Computed values

* InFeRuTa [F-43m]: PET-OMat-S (machine-learned potential) volume 15.4 Å³/atom
* Pd2Cs4Te3Se [Cmc2_1], Cm order with 50% unlike pairs: PBEsol volume 35.2 Å³/atom
* Fe4USi4 [I4/m]: SevenNet-0 (machine-learned potential) (remark: not the ground state) volume 13.2 Å³/atom
* Cs2UCl6 [P-3m1]: PBEsol volume 32.0 Å³/atom [measured: volume = 32.61 Å³/atom (diffraction)]
* V2Se5 [Pmmn]: rVV10 volume 29.0 Å³/atom
* Ga4Nb3Ti [Pmm2]: PBEsol volume 16.1 Å³/atom
* Ga3InN2As2 [Cm], at 3 GPa: PBEsol volume 17.0 Å³/atom
* Ga3Al2As5 [I-4m2]: PET-MAD-S 1.6 (machine-learned potential) volume 22.9 Å³/atom
* Ta2GaC MAX phase [P63/mmc], +0.75% uniaxial strain along [1-100]: MACE-MPA-0 (machine-learned potential) volume 14.5 Å³/atom
* Be8CoIrAl2 [P-4m2], at 6 GPa: PBEsol volume 8.8 Å³/atom
* InNi5P [P4/mmm]: OFR2 volume 12.0 Å³/atom
* LaOs4As12 [Im-3], -0.8% uniaxial strain along [111]: PET-OMat-S (machine-learned potential) volume 18.9 Å³/atom
* FeMn3B3C [Pm], +2.4% biaxial strain in the (001) plane: PBEsol volume 8.0 Å³/atom
* CoMo [R-3m]: rSCAN (remark: not the ground state) volume 13.5 Å³/atom
* BiHfCa2O6 [R3], +1% uniaxial strain along [1-100]: r²SCAN volume 14.0 Å³/atom
* Ga2Co3Nd [P6/mmm]: PBE volume 15.4 Å³/atom
* Ga2Ge3S3Te3 [R3m]: r²SCAN+rVV10 volume 23.3 Å³/atom
* GaAl4As4Sb [Imm2]: GFN1-xTB (tight binding) volume 22.9 Å³/atom
* CoMnGe [P6_3/mmc], -2.25% uniaxial strain along [11-20]: PBEsol volume 11.6 Å³/atom
* Sr2CaPBi [P4/mmm]: LDA volume 33.6 Å³/atom
* HfZrCu2Ga2 [P-6m2], P-6m2 order with 50% unlike pairs: PET-OMAD-S (machine-learned potential) volume 15.9 Å³/atom
* InCo2Fe2 [R-3m]: r²SCAN volume 13.1 Å³/atom
* Ti2Nb4Mo8AlAg [C2/m], -1.6% uniaxial strain along [100]: PBEsol volume 15.8 Å³/atom
* Si4CSn3 [Pmm2], -1% biaxial strain in the (001) plane: PET-MAD-S 1.6 (machine-learned potential) volume 21.8 Å³/atom